Calculated properties

| Formula | Symmetry | Case | experimental value | Method | Atomic volume [Å3/atom] |
|---|---|---|---|---|---|
| A15 V3Pt | Pm-3n | at 6 GPa | V3Pt (Pm-3n) at ambient pressure: volume = 13.89 Å³/atom (diffraction) | r2SCAN meta-GGA | 13.4 |